DFT results

lithium barium calcium arsenide Li2BaCaAs2 in P-3m1, #164 / DFT (PBEsol) (remark: doubtful: it relaxed to a cell whose proportions differ from the given one's by over 8%) / V/N: 22.9 Å3/atom
MgGeP2 in P-4m2, #115, uniaxially strained by -1.5% along [100] / PET-OMat-S (machine-learned potential) / V/N: 22.3 Å3/atom
magnesium zinc oxide MgZnO2 in P-3m1, #164, under an applied pressure of 10 GPa / PET-OMat-S+D3(BJ) (machine-learned potential) / V/N: 9.2 Å3/atom
Ta3Ni2 intermetallic in I4/mmm, #139 / DFT (PBEsol) / V/N: 14.8 Å3/atom
fluorite-type In2Au, uniaxially strained by +1.5% along [110] / optB88-vdW / V/N: 25.4 Å3/atom; vs expt.: unstrained In2Au (Fm-3m): volume 22.91 Å³/atom (diffraction)
TaZnAl2 intermetallic in I-4m2, #119 / optPBE-vdW / V/N: 16.0 Å3/atom
AgCuBaGeS3Se in P1, #1 / hybrid DFT (HSE06) / V/N: 24.4 Å3/atom
wurtzite MgTe / SevenNet-0 (machine-learned potential) / V/N: 34.6 Å3/atom; vs expt.: volume 33.00 Å³/atom (diffraction)
cerium tin oxide CeSnO4 in P4/mmm, #123 / SevenNet-l3i5 (machine-learned potential) / V/N: 12.6 Å3/atom
Ca2Au2PBi in P3m1, #156, under an applied pressure of 4 GPa / optB86b-vdW / V/N: 21.7 Å3/atom
cobalt zirconium tantalum silicide Co4ZrTaSi4 in Cmmm, #65, under biaxial strain of +1.6% in the (001) plane / r²SCAN+SOC / V/N: 13.1 Å3/atom
Pd5Au2Cu intermetallic in I4/mmm, #139 / DFT (r2SCAN) / V/N: 15.2 Å3/atom